First-principles data

With DFT (r2SCAN), we obtain for Hf incorporated on the Ta sublattice in LiTaCoGa [F-43m] (1/8 substitution) a lattice constant a of 5.889 Å, a mean distance from the doped site to its 8 nearest neighbours of 2.591 Å and a change in volume per atom of 0.946 %.
With MS0, we obtain for a neutral vacancy on the Zr sublattice in ZrNi4Ag [F-43m] (pure-element reservoirs, 24-atom supercell) (remark: doubtful: it includes the strain energy of another functional's geometry) a formation energy of 5.24 eV.
Calculations on a neutral La vacancy (next to 1 S, 2 Se and 3 Te) in La4Te2SeS [P2/m] (32-atom cell, from the pure elements) with BLYP (remark: doubtful: it includes the strain energy of another functional's geometry) yield a formation energy of 1.21 eV.
Calculations on LuCoO3 perovskite [Pnma] with CHGNet 0.3.0 (machine-learned potential) yield a volume of 10.7 Å³ per atom. Measurements on LuCoO3 (Pnma) find a volume of 10.01 Å³/atom (diffraction).